BeCdZnTe3 in P3m1 | PET-OMAD-S (machine-learned potential) | E_form: -0.32 eV per atom
rock-salt ScN in Fm-3m | PBEsol | E_form: -2.07 eV per atom; vs measured: formation enthalpy -285 kJ/mol, or -1.48 eV/atom (298 K)
VMoC in I-4m2 | r²SCAN | E_form: -0.26 eV per atom
NbTaC2 in P4/nmm | PBEsol | E_form: -0.66 eV per atom
ZrMoGe2 in R-3m, rhombohedral | PBE | E_form: -0.16 eV per atom
rock-salt ScSe in Fm-3m, cubic | PBEsol | E_form: -1.67 eV per atom
TaNb2N3 in P-6m2 | r²SCAN | E_form: -1.33 eV per atom
Na3Li3Sb2 in P-6m2, hexagonal | BLYP+D3(BJ) | E_form: -0.62 eV per atom
W3Ag in Pm-3m, cubic | PBE+SOC | E_form: 0.55 eV per atom
Nb2VN3 in P-6m2, hexagonal | RPBE | E_form: -1.14 eV per atom
cubic perovskite CsCdCl3 | PBEsol | E_form: -1.53 eV per atom; vs measured: CsCdCl3 (6-layer polytype, P63/mmc): formation enthalpy -873 kJ/mol (powder, 298.1 K, solution calorimetry)
NbTaMo in I4mm, tetragonal | SevenNet-l3i5 (machine-learned potential) | E_form: -0.10 eV per atom
TaTi2C3 in P-3m1, trigonal | SevenNet-0 (machine-learned potential) | E_form: -0.87 eV per atom
Y3TlZn2 in P-3m1, trigonal | optB88-vdW | E_form: -0.38 eV per atom
TaMoC2 in P-3m1 | PET-OMAD-S (machine-learned potential) | E_form: -0.20 eV per atom
Na2LiCo3O6 in C2/m, monoclinic | PBE | E_form: -1.33 eV per atom
GaB2N2P in I-4m2, tetragonal | LDA | E_form: -0.53 eV per atom
MoPt in Pmma, orthorhombic | PBEsol | E_form: -0.36 eV per atom
Nb3TaN4 in P-6m2 | r²SCAN | E_form: -1.30 eV per atom
CaMg2SbAs in P3m1, trigonal, 3 + 3 superlattice | PET-OMAD-S (machine-learned potential) | E_form: -0.82 eV per atom
AlBNAs in R3m, rhombohedral | SCAN | E_form: -0.72 eV per atom
TiRhCoAl in P4mm, tetragonal | PBE | E_form: -0.73 eV per atom
In2GaAsSb2 in I-4m2 | PET-OMat-S (machine-learned potential) | E_form: -0.15 eV per atom
MoTaW2 in P4mm, tetragonal | r²SCAN | E_form: -0.12 eV per atom